Simulation summary

Within HSE, Pb3SnS2Se2 [#65] is found to have a calculated band gap of 0.18 eV. CaAl2O4 [P21/m] was studied in B1WC, where its calculated band gap equals 6.65 eV. Within GGA-PBEsol, GaNbO4 [#216] is found to have a calculated band gap of 5.12 eV. Within HISS, A15 Nb3Au ((111) plane strained biaxially by +3%) is found to have a calculated band gap of 0.00 eV. As measured, unstrained Nb3Au (Pm-3n) has a band gap of 0 eV (a metal, no gap). Within HSE, Al2Ir [#12] (using the Al2Cu cell parameters) is found to have a calculated band gap of 0.00 eV. Within HSE, La2YO3 [#12] is found to have a calculated band gap of 0.00 eV. 4H-SnS2 was studied in mTASK, where its calculated band gap equals 2.34 eV. In experiments on it, the band gap is 2.22 eV (4-layer polytype, optical absorption). Ti4SbN2S [#187] (using the Ti4AsN2S cell parameters) was studied in LDA, where its calculated band gap equals 0.00 eV. Na2InAlS4 [#82] was studied in evGW0@PBEsol, where its calculated band gap equals 4.28 eV. MgPd2O3 [#71] was studied in PBEsol+DMFT, where its calculated band gap equals 0.81 eV. Within GGA-PBEsol, AlN [#160] (uniaxial strain ∥ [0001]: -0.8%) is found to have a calculated band gap of 3.66 eV. Experimentally, unstrained AlN (phase not stated) has a band gap of 6.2 eV (298 K, second group's measurement, ±0.1 eV, optical absorption). Within r²SCAN0, ZrS2 [R-3m] (+3% biaxial strain in the (0001) plane) is found to have a calculated band gap of 2.57 eV. In the lab, unstrained ZrS2 (P-3m1) shows a band gap of 1.82 eV.